Compound & Symmetry & Case & expt. & Theory & Remark & Result \\
\hline
Al$_3$AsP$_2$ & P3m1, #156 & - & - & LDA & - & theoretical E$_g$ (direct) 2.411 eV \\
layered alpha-lithium aluminate & - & +1% uniaxial strain along [0001] & - & PBEsol+D3(BJ) & - & frequency of the lowest Γ-point optical mode (negative values denote imaginary frequencies) 283.1 1/cm \\
InSbSe$_3$ & R3m, #160 & -1.5% biaxial strain in the (0001) plane & - & rVV10 & - & harmonic mean of the directional hole effective masses 0.374 mₑ; elastic strain energy 3.419 meV atom⁻¹; mean in-plane stress (negative in compression) -1.360 GPa \\
cubic potassium aluminate & - & - & KAlO2 (Pbca): volume = 14.35 Å³/atom (diffraction) & WC & - & average volume per atom 16.1 Å³ per atom \\
GeSi$_5$C$_6$ & P3m1, #156 & on the lattice of SnSi5C6 & - & HSE06 & - & theoretical band gap E$_g$ 2.61 eV \\
K2BaSnO4 & C2/m & +1.2% biaxial strain in the (100) plane & - & HSE06@PBE & - & theoretical band gap E$_g$ 3.24 eV \\
potassium sulfide (K$_2$S) & Fm$\bar{3}$m, #225 & - & - & PBE & - & static dielectric constant κ 6.2 \\
Sc$_2$SeTe$_2$ & - & atomically thin sheet & - & PBEsol & - & E$_{vac}$ − E$_{CBM}$ 5.06 eV \\
KP$_2$ & Fd$\bar{3}$m, #227 & - & - & TPSS & doubtful & formation energy 0.11 eV atom⁻¹ \\
Ni$_5$Au$_3$ & I4/mmm, #139 & - & - & PBEsol & - & net magnetic moment μ 0.32 μB/atom \\
MoSi2-type Au2Al & I4/mmm & - & - & PBEsol & - & lattice parameter along the a axis 3.328 Å; lattice parameter c 8.724 Å; ρ 14.46 g cm⁻³; average nearest-neighbor distance 2.723 Å \\
Li$_2$PdO$_2$ & Immm, #71 & -0.75% uniaxial strain along [010] & unstrained Li2PdO2 (Immm): volume = 10.41 Å³/atom (diffraction) & MACE-MPA-0 (machine-learned potential) & - & average volume per atom 10.8 Å³ per atom \\